Cs2NiCl6 in Fm-3m; r2SCAN+rVV10; enthalpy of formation -1.52 eV atom⁻¹
NaBiSe2 (sodium bismuth selenide) in R-3m; r2SCAN+rVV10; crystal density 6.14 g/cm^3; energy above the lowest-energy combination of other phases -77 meV atom⁻¹; E_coh 3.13 eV atom⁻¹; vs experiment: NaBiSe2 (NaCl type, disordered cations, Fm-3m): density 6.4 g/cm³ (powder, pycnometer)
Hf-Au-Al compound HfAuAl in F-43m; r2SCAN; total magnetic moment per atom 0.00 μB/atom
rhombohedral Cr2Se3 in R-3; r2SCAN; cell volume per atom 20.5 Å³ per atom; vs experiment: volume 19.49 Å³/atom (diffraction)
TlVF6 (thallium vanadium fluoride) in R-3; HSE06, on r2SCAN's cells; pressure coefficient dE_g/dp of the HSE06 bandgap -302 meV per GPa; HSE06 hydrostatic gap deformation potential ∂Eg/∂ln V 5.92 eV
Li3FeO4 in Pmn21; PBE; crystal density 2.72 g/cm^3; energy above the lowest-energy combination of other phases 62 meV atom⁻¹; E_coh 4.44 eV atom⁻¹
Mg2ZrBr6 (magnesium zirconium bromide) in P3m1; r2SCAN; total magnetic moment per atom 0.00 μB/atom
Bi3OF7 in Cm; HSE06; computed bandgap 4.89 eV